{"compound": "corundum-type In2O3", "space_group": "R-3c", "system": "+0.75% shear strain between [0001] and [1-100]", "method": "DFT-PBEsol", "remark": "doubtful", "hole mass (harmonic mean over directions) [m_e]": 1.604}
{"compound": "Ca2Ag2GaSn3 intermetallic", "space_group": "#8", "system": "at 0.5 GPa", "method": "HSE12s", "density of states within about 0.2 eV of the Fermi level [states/eV per atom]": 0.320}
{"compound": "Sr2OsBiO6 (strontium osmium bismuth oxide)", "space_group": "#148", "method": "DFT (LDA)", "volume [Å³ per atom]": 14.0}
{"compound": "Fe2BiNbO6", "space_group": "R3", "method": "r2SCAN+rVV10", "remark": "doubtful", "computed band gap [eV]": 0.34}
{"compound": "MgTiO3", "space_group": "Cmcm", "system": "on the lattice of MgSiO3", "method": "SevenNet-0 (machine-learned potential)", "bulk modulus [GPa]": 285, "measured": "MgTiO3 (R-3): bulk modulus 161 GPa (single crystal, high-pressure single-crystal X-ray diffraction)"}
{"compound": "Mo4MnGaSe8 (molybdenum manganese gallium selenide)", "space_group": "#216", "system": "-2% biaxial strain in the (111) plane", "method": "CHGNet 0.3.0 (machine-learned potential)", "energy relative to the unstrained cell [meV/atom]": 4.893, "mean in-plane stress, positive in tension [GPa]": -1.736}
{"compound": "Ru8Si (ruthenium silicide)", "space_group": "#139", "system": "-1.2% uniaxial strain along [110]", "method": "DFT-r2SCAN", "density of states within about 0.2 eV of the Fermi level [states/eV per atom]": 0.879, "energy relative to the unstrained cell [meV/atom]": 1.905, "uniaxial stress, positive in tension [GPa]": -3.824}
{"compound": "CsNa2Sb", "space_group": "Fm-3m", "method": "DFT-HSE06", "computed band gap [eV]": 1.25}
{"compound": "V2MoFe intermetallic", "space_group": "#225", "method": "DFT-HSE06", "volume [Å³ per atom]": 12.7}
{"compound": "Nb3TiB2Sn2", "space_group": "#156", "method": "DFT-r2SCAN", "density [g/cm³]": 7.472, "mean distance to the nearest neighbour [Å]": 2.424, "lattice constant a [Å]": 3.272, "lattice constant c [Å]": 14.04, "mean distance from the B site to its 6 nearest neighbours [Å]": 2.246}
{"compound": "KIn3P2Te2", "space_group": "#115", "method": "SevenNet-l3i5 (machine-learned potential)", "lowest optical phonon at the zone centre (negative if imaginary) [cm⁻¹]": 30.82}
{"compound": "VCl3", "system": "sheet, on the lattice of TiCl3", "method": "DFT-r2SCAN", "electron affinity [eV]": 6.20}
{"compound": "ScAg5", "space_group": "C2/m", "method": "DFT-HSE06", "volume [Å³ per atom]": 18.3}
{"compound": "cadmium sulfide (CdS)", "space_group": "#156", "method": "DFT-PBEsol", "remark": "without LO-TO splitting", "highest zone-center phonon frequency [cm⁻¹]": 297, "measured": "CdS (F-43m): highest zone-centre phonon 246 cm⁻¹ (film, 4.1 nm, 100 K, in situ resonant Raman)"}
{"compound": "Ti2Co2In", "space_group": "P4/mbm", "method": "DFT (LDA)", "computed band gap [eV]": 0.00}
{"compound": "V2CrIr9 intermetallic", "space_group": "#123", "method": "DFT-PBEsol", "spin polarisation near the Fermi level [%]": 23.29, "shear modulus (Hill average) [GPa]": 240.8, "Young's modulus (Hill average) [GPa]": 588.0, "elastic constant C11 [GPa]": 594.2, "elastic constant C12 [GPa]": 228.6, "elastic constant C13 [GPa]": 230.7}
{"compound": "Ti3Cr5 intermetallic", "space_group": "#65", "method": "PET-OMat-S (machine-learned potential)", "shear modulus (Hill average) [GPa]": 31.80, "Young's modulus (Hill average) [GPa]": 86.65, "Poisson's ratio (Hill average)": 0.362, "longitudinal speed of sound in a polycrystal [km/s]": 4.878, "transverse speed of sound in a polycrystal [km/s]": 2.266, "elastic Debye temperature [K]": 318.9}
{"compound": "MnAs2O6", "space_group": "#162", "method": "N12", "volume [Å³ per atom]": 10.2}
{"compound": "BaNa6As (barium sodium arsenide)", "space_group": "#166", "system": "on the lattice of BaNa6Sb", "method": "WC", "density of states within about 0.2 eV of the Fermi level [states/eV per atom]": 0.446}
{"compound": "Hf2N2BrI", "space_group": "Pmm2", "method": "rev-vdW-DF2", "lowest optical phonon at the zone centre (negative if imaginary) [cm⁻¹]": 44.34}
{"compound": "MoIr7 intermetallic", "space_group": "#187", "method": "PBEsol+SOC", "density of states within about 0.2 eV of the Fermi level [states/eV per atom]": 0.972}
{"compound": "Pt5NiAs (platinum nickel arsenide)", "space_group": "#123", "method": "PET-OMat-S (machine-learned potential)", "formation energy [eV per atom]": -0.11}
{"compound": "Ba2CrNbO6", "space_group": "Fm-3m", "method": "DD-r2SCANH", "remark": "not the ground state", "computed band gap [eV]": 3.45}
{"compound": "InB4P3As2", "space_group": "#160", "method": "rev-vdW-DF2", "formation energy [eV per atom]": -0.04}
{"compound": "antimony trioxide (Sb2O3)", "space_group": "#114", "method": "vdW-DF-cx", "mean electron effective mass [electron masses]": 0.45}
{"compound": "ordered GaP0.75As0.25", "space_group": "#121", "system": "on the lattice of Ga4P3Sb", "method": "DFT-HSE06", "computed smallest direct gap [eV]": 1.924, "median energy of the optical transitions [eV]": 5.075}
{"compound": "Pb3S2Te", "space_group": "C2/m", "system": "C2/m order", "method": "AM05", "remark": "doubtful", "mean electron effective mass [electron masses]": 0.15}
{"compound": "Ti5Ta intermetallic", "space_group": "#189", "system": "+2.4% uniaxial strain along [0001], other dimensions held", "method": "r2SCAN+SOC", "computed band gap [eV]": 0.00}
{"compound": "Nb8CuNi3Al12 intermetallic", "space_group": "#166", "method": "PET-OMat-S (machine-learned potential)", "volume [Å³ per atom]": 15.1}
{"compound": "Sc2FeAlC (scandium iron aluminum carbide)", "space_group": "#123", "system": "at 12 GPa", "method": "DFT-r2SCAN", "change in volume [%]": -7.534}
{"compound": "CdV2Se4", "space_group": "C2/m", "method": "DFT-HSE06", "computed band gap [eV]": 0.00}
{"compound": "HgGa2SSe3", "space_group": "#1", "method": "PBE0", "computed band gap [eV]": 2.64}